[r2SCAN+rVV10] SnF4 (Fdd2): volume = 12.8 Å³/atom [measured: SnF4 (I4/mmm): volume 13.01 Å³/atom (diffraction)]
[r2SCAN+D4] 3R-MoSeS (R3m): volume = 19.3 Å³/atom
[PBE0] Ca4Zr3Nb2F30 (C2/m): volume = 19.8 Å³/atom
[r2SCAN meta-GGA] KCuZnF6 (R-3m): volume = 13.3 Å³/atom